Calculations on Li3AuSe2 (space group R-3c) with r2SCAN meta-GGA yield an atomic volume of 20 Å3/atom.
With MACE-MPA-0 (machine-learned potential), we obtain for monoclinic AsBiPSbY4 (space group P2/m, no. 10) an atomic volume of 27 Å3/atom.
With GGA-PBEsol, we obtain for stannite-type CdCu2SiTe4 an atomic volume of 27 Å3/atom.
Calculations on triclinic Al2BeSeTe3 (space group P1, no. 1) with PET-MAD-S 1.6 (machine-learned potential) yield an atomic volume of 27 Å3/atom.
With GGA-PBEsol, we obtain for La2Al2TeSe3 (space group Pm) an atomic volume of 25 Å3/atom.
With GGA-PBEsol, we obtain for orthorhombic GaHfV (space group Imma, no. 74) an atomic volume of 16 Å3/atom.
With r2SCAN meta-GGA, we obtain for tetragonal HgK2Se4Sn (space group I-42m, no. 121) an atomic volume of 29 Å3/atom. Experimentally, it has a volume of 28.27 Å³/atom (diffraction).
With BEEF-vdW, we obtain for hexagonal Ge2Mg4PtZn (space group P-6m2, no. 187) an atomic volume of 19 Å3/atom.